{"compound": "Mg2GeSiN4", "space_group": "P21", "method": "PET-OMAD-S (machine-learned potential)", "E_form [eV/atom]": -1.00}
{"compound": "TaSiC2", "space_group": "P3m1, trigonal", "method": "r²SCAN", "remark": "doubtful: it includes the strain energy of another functional's geometry", "E_form [eV/atom]": -0.07}
{"compound": "In6ScLa", "space_group": "P4/mmm, tetragonal", "method": "PBE", "remark": "doubtful: it includes the strain energy of another functional's geometry", "E_form [eV/atom]": -0.38}
{"compound": "β-Ga2O3", "space_group": "C2/m", "method": "PBE", "E_form [eV/atom]": -1.81, "experiment": "formation enthalpy -259.9 kcal/mol (298 K)"}
{"compound": "Hf3Ti3C4", "space_group": "P3m1", "method": "PBEsol", "E_form [eV/atom]": -0.73}
{"compound": "Zn5S4Se", "space_group": "Imm2, orthorhombic", "method": "LDA", "remark": "doubtful: it includes the strain energy of another functional's geometry", "E_form [eV/atom]": -0.88}
{"compound": "TiPd6Ge3Si3", "space_group": "P-6m2", "method": "PET-OMat-S (machine-learned potential)", "E_form [eV/atom]": -0.30}
{"compound": "HfGeSi4N8", "space_group": "I-4", "method": "PBE", "remark": "doubtful", "E_form [eV/atom]": -0.76}
{"compound": "HgBr", "space_group": "I4/mmm, tetragonal", "method": "rev-vdW-DF2", "E_form [eV/atom]": -0.56, "experiment": "formation enthalpy -206.9 kJ/mol for Hg2Br2 (compiled standard thermodynamic table)"}
{"compound": "V2HfCN2", "space_group": "P3m1", "method": "PBEsol", "E_form [eV/atom]": -1.13}
{"compound": "Co2HfSi2", "space_group": "I4/mmm, tetragonal", "method": "PET-OMat-S (machine-learned potential)", "E_form [eV/atom]": -0.75}
{"compound": "Ir2Mn5Zn", "space_group": "Amm2, orthorhombic", "method": "LAK", "remark": "doubtful: it includes the strain energy of another functional's geometry", "E_form [eV/atom]": 0.00}
{"compound": "rocksalt InN", "space_group": "Fm-3m, cubic", "method": "PBEsol", "E_form [eV/atom]": 0.16, "experiment": "InN (P63mc): formation enthalpy -4.8 kcal/mol (298 K)"}
{"compound": "SnTiSr2O6", "space_group": "P4/mmm, tetragonal", "method": "TPSS", "remark": "doubtful: it includes the strain energy of another functional's geometry", "E_form [eV/atom]": -2.73}
{"compound": "Ag2AuSb2", "space_group": "Aea2, orthorhombic", "method": "PBEsol", "E_form [eV/atom]": 0.12}
{"compound": "Cu2BaO2", "space_group": "I41/amd", "method": "PBE", "remark": "doubtful: it includes the strain energy of another functional's geometry", "E_form [eV/atom]": -1.29}
{"compound": "Ca2Sn", "space_group": "P63/mmc", "method": "MACE-MPA-0 (machine-learned potential)", "E_form [eV/atom]": -0.65}
{"compound": "Zr2SrPbO6", "space_group": "P4/mmm, tetragonal", "method": "SevenNet-l3i5 (machine-learned potential)", "E_form [eV/atom]": -2.78}
{"compound": "GeBi2STe3", "space_group": "R3m, rhombohedral", "method": "rev-vdW-DF2", "E_form [eV/atom]": -0.22}
{"compound": "Li2Zn", "space_group": "R3m", "method": "PBE", "E_form [eV/atom]": -0.06}
{"compound": "PdCo3Na2O6", "space_group": "C2/m, monoclinic", "method": "PBE+U", "E_form [eV/atom]": -1.30}
{"compound": "SbBP2", "space_group": "P3m1, trigonal", "method": "r²SCAN+D3(BJ)", "E_form [eV/atom]": 0.23}
{"compound": "SnC", "space_group": "P3m1", "method": "PET-OMAD-S (machine-learned potential)", "E_form [eV/atom]": 0.75}
{"compound": "MnPtGa", "space_group": "F-43m", "method": "PBEsol", "remark": "not the ground state", "E_form [eV/atom]": -0.20}
{"compound": "Bi4AsO4Br", "space_group": "C2/m, monoclinic", "method": "PBE+D3(BJ)", "E_form [eV/atom]": -0.83}
{"compound": "W4SeTe7", "space_group": "P3m1, trigonal", "method": "rev-vdW-DF2", "E_form [eV/atom]": -0.10}
{"compound": "TiSi3Ge4", "space_group": "P-43m, cubic", "method": "SevenNet-0 (machine-learned potential)", "E_form [eV/atom]": 0.16}
{"compound": "Ta6CN2", "space_group": "P312", "method": "r²SCAN+rVV10", "remark": "doubtful: it includes the strain energy of another functional's geometry", "E_form [eV/atom]": -0.97}
{"compound": "In6PAs2Sb3", "space_group": "Cm", "method": "optB88-vdW", "remark": "doubtful: it includes the strain energy of another functional's geometry", "E_form [eV/atom]": 0.00}
{"compound": "hexagonal AlYO3", "method": "LDA", "E_form [eV/atom]": -3.61, "experiment": "AlYO3 (perovskite, Pnma): formation enthalpy -1813.4 kJ/mol (298 K)"}
{"compound": "Ge3Si3N8", "space_group": "R3, rhombohedral", "method": "vdW-DF-cx", "remark": "doubtful: it includes the strain energy of another functional's geometry", "E_form [eV/atom]": -0.73}
{"compound": "AlGa2InO6", "space_group": "R3, rhombohedral", "method": "PBE", "E_form [eV/atom]": -1.99}